Computed values

Calculations on TiVO4 [Cmmm] (+2% biaxial strain in the (001) plane) with DFT-LDA yield a net magnetic moment μ of 0.16 μB/atom.
With DFT (PBEsol), we obtain for Mn3NiCu2Al6 [P2/m] (at 4.5 GPa) a net magnetic moment μ of 0.50 μB/atom.
Calculations on K2Co2B2O7 [P-31c] with PBE+U yield a net magnetic moment μ of 0.00 μB/atom.
Calculations on monoclinic NiCoFe₂ [Cm] (at a pressure of 5 GPa) with DFT (PBEsol) yield a net magnetic moment μ of 1.83 μB/atom.
Calculations on L12 PtFe₃ [Pm3̄m] with DFT (PBE) yield a net magnetic moment μ of 2.14 μB/atom. Experiment gives it a saturation moment per atom of 2.2 μB (Cu3Au (L1_2) type, ordered, extrapolated to 0 K, magnetization).
With AM05, we obtain for FeTaO4 [P21/c] (+2.4% uniaxial strain along [100]) a net magnetic moment μ of 0.00 μB/atom.
With DFT (PBEsol), we obtain for tetragonal Ni₂Pt₃Fe₅ [P4/mmm] a net magnetic moment μ of 1.60 μB/atom.
Calculations on V7NiO12F4 [Cm] with PBE+U yield a net magnetic moment μ of 0.46 μB/atom.
Calculations on TiHf2NbO8 [C2/m] with DFT (PBE) yield a net magnetic moment μ of 0.08 μB/atom.
With DFT (PBE), we obtain for Al2Mo [Fm-3m] (on the lattice of Al2Cu) (remark: doubtful) a net magnetic moment μ of 0.12 μB/atom.
Calculations on trigonal lanthanum gadolinium oxide [P3m1] (under biaxial strain of +2% in the (0001) plane, other dimensions fixed) with DFT (PBE) yield a net magnetic moment μ of 1.40 μB/atom.
With PBE+U, we obtain for monoclinic Al₆Cu₆Eu [C2/m] a net magnetic moment μ of 0.00 μB/atom.
Calculations on RhCo [P-6m2] (-2.4% biaxial strain in the (10-10) plane) with DFT (PBE) yield a net magnetic moment μ of 1.17 μB/atom.
Calculations on orthorhombic NbHf₂VO₈ [Cmm2] with TPSS yield a net magnetic moment μ of 0.17 μB/atom.
With DFT (PBE), we obtain for a two-dimensional structure of SnVS₄ (remark: doubtful) a net magnetic moment μ of 0.13 μB/atom.
Calculations on rhombohedral NiCu₇O₈ [R3̄m] with r2SCAN meta-GGA yield a net magnetic moment μ of 0.08 μB/atom.
With LAK, we obtain for rhombohedral FeBi₂ScO₆ [R3] (+2.25% biaxial strain parallel to (0001)) (remark: not the ground state) a net magnetic moment μ of 0.50 μB/atom.
With DFT (PBEsol), we obtain for monoclinic PdCo [Pm] (shear strain of +6.75% between the [001] and [010] directions) a net magnetic moment μ of 1.07 μB/atom. Experiment gives unstrained PdCo (alloy, Fm-3m) a saturation moment per atom of 1.165 μB (magnetic induction).
Calculations on monoclinic ordered K₀.₅Na₀.₅CrSe₂ [C2/m] (ferromagnetic order) with optB86b-vdW+U yield a net magnetic moment μ of 0.75 μB/atom.
With DFT (PBEsol), we obtain for trigonal Cr₅P₄I₄ [P3m1] (+3% biaxial strain parallel to (0001)) a net magnetic moment μ of 0.99 μB/atom.
Calculations on Pd3Co3GeSi2 [P-6] (spins ferromagnetic) with r2SCAN meta-GGA yield a net magnetic moment μ of 0.41 μB/atom.
With DFT (PBE), we obtain for trigonal Cu₂Ni₄PtCo [P3m1] (at a pressure of 7.5 GPa) a net magnetic moment μ of 0.53 μB/atom.
Calculations on trigonal GaNiAgF₆ [P3̄1c] with r2SCAN meta-GGA yield a net magnetic moment μ of 0.22 μB/atom.
With DFT (PBE), we obtain for a sheet of VMoSeTe3 (+1.2% biaxial strain in its plane) a net magnetic moment μ of 0.15 μB/atom.